Computed values

At the PET-OMat-S (machine-learned potential) level, Cd substituting for Ti in 1T-TiSe2 (space group P-3m1) (1 in 9) (remark: doubtful: it includes the strain energy of another functional's geometry) shows a substitutional energy of 3.61 eV.

According to r2SCAN+SOC, the (110) surface of HfZrBi (space group I4mm) (10.6 Å film) has an E$_{vac}$ − E$_{F}$ of 3.77 eV.

According to PBEsol, the (110) surface of BaSr$_{3}$Zn$_{2}$ (space group C2/m) (12.8 Å film) has a DOS near E$_{F}$ (about ±0.2 eV) of 1.218 states/eV per atom.

According to r2SCAN, SrMgCdSbBi (space group Cm) has an average bond length from Cd to its 4 closest atoms of 2.932 Å.

According to r2SCAN+SOC, CaAg3In (space group I4mm) (remark: doubtful: it includes the strain energy of another functional's geometry) has a heat of formation of -0.19 eV atom⁻¹.

At the PBEsol level, neutral antisite Al on the Sc sublattice (6-fold site) in Sc$_{3}$AlO$_{6}$ (space group C2/m) (40-atom cell) shows a calculated max. energy gap near E$_{F}$ of 3.307 eV and a calculated energy of the lowest unoccupied state relative to the highest occupied state of 3.307 eV.

At the r2SCAN level, a neutral Zr-site vacancy (site 1 of 3) in Zr$_{3}$Nb$_{4}$N$_{7}$ (space group Cm) (42-atom cell) shows an average outward displacement of the defect's nearest neighbors of 0.077 Å and a largest host-atom relaxation distance of 0.237 Å.

At the r2SCAN+SOC level, neutral antisite Zn on the Hf sublattice (next to 3 Hf, 1 Sc and 12 Zn) in ScHf$_{3}$Zn$_{8}$ (space group P3m1) (36-atom cell, from the pure elements) (remark: doubtful: it includes the strain energy of another functional's geometry) shows a formation energy of 0.39 eV.

According to PBEsol, W$_{5}$RuPt$_{4}$ (space group P4/mmm) has a bulk modulus B$_{0}$ of 325 GPa.

According to r2SCAN, the (001) surface of AlP (space group P4$_{2}$/mnm) (7.8 Å film) has a conduction band minimum below the vacuum level of 3.60 eV.

According to SevenNet-l3i5 (machine-learned potential), the (111) surface of Mg2Si (space group Fm-3m) (7.3 Å film) has an E$_{surf}$ of 0.47 J m-2.

At the r2SCAN+D3(BJ)-ATM level, the (101) surface of Y$_{3}$CuZn$_{2}$ (space group P4/mmm) (9.9 Å film) shows an E$_{vac}$ − E$_{F}$ of 3.37 eV.

According to r2SCAN+SOC, a neutral P-site vacancy (site 1 of 3) in TaNb$_{7}$As$_{3}$P$_{5}$ (space group C2) (32-atom cell, from the pure elements) has a formation energy of 4.61 eV.

At the HSE06+D3(BJ) level, SiS$_{2}$ (space group P2$_{1}$/c) shows a calculated max. energy gap near E$_{F}$ of 4.114 eV and a calculated energy of the lowest unoccupied state relative to the highest occupied state of 4.114 eV.

At the r2SCAN level, AuCuZn$_{2}$ (space group Pmmn) shows a DOS near E$_{F}$ (about ±0.2 eV) of 0.261 states/eV per atom.

According to PBEsol, the (010) surface of Li2TeS3 (space group P21/c) (5.7 Å film) has a mean NN distance of 2.313 Å, a film thickness (nucleus to nucleus) of 5.348 Å and a minimum interatomic distance of 2.088 Å.

According to PBEsol, Hf$_{7}$ZrV$_{6}$Fe$_{6}$W$_{4}$ (space group R3m) has a volume per atom of 15.3 Å3/atom.

According to PBEsol, a neutral Zn-site vacancy (site 4 of 4) in CdHg$_{3}$Zn$_{4}$S$_{8}$ (space group P3m1) (48-atom cell, from the pure elements) has a formation energy of 3.63 eV.

At the PBEsol level, the (001) surface of Mn3CoSi (space group P213) (11.9 Å film) (remark: doubtful: the cells may be in different spin or electronic states, so their differences needn't come from the stated change) shows an E$_{surf}$ of 2.79 J m-2.

According to r2SCAN, Pt on the Al site in B2 RuAl (space group Pm-3m) (1 in 16) has a DOS near E$_{F}$ (about ±0.4 eV) of 0.754 states/eV per atom.

At the BEEF-vdW level, a neutral native Ir interstitial in Ba$_{2}$Ir$_{3}$AgSn$_{4}$ (space group P-4m2) (30-atom cell, from the pure elements) (remark: doubtful: it includes the strain energy of another functional's geometry) shows a formation energy of 1.57 eV.

According to PBEsol, La$_{3}$CrAl$_{3}$Ge$_{2}$ (space group P-62m) has a bulk modulus B$_{0}$ of 76 GPa.

At the TM level, the (010) surface of Ba$_{6}$PN$_{2}$ (space group C2/m) (8.2 Å film) shows a DOS near E$_{F}$ (about ±0.2 eV) of 0.448 states/eV per atom.

At the PBEsol level, UPb2TeO8 (space group P21/c) shows a lattice constant a of 5.739 Å, a b of 7.778 Å and a cell length c of 7.936 Å. Experimentally, it has a = 5.742, b = 7.789, c = 7.928 Å (296 K, X-ray diffraction, on the paper's own axes).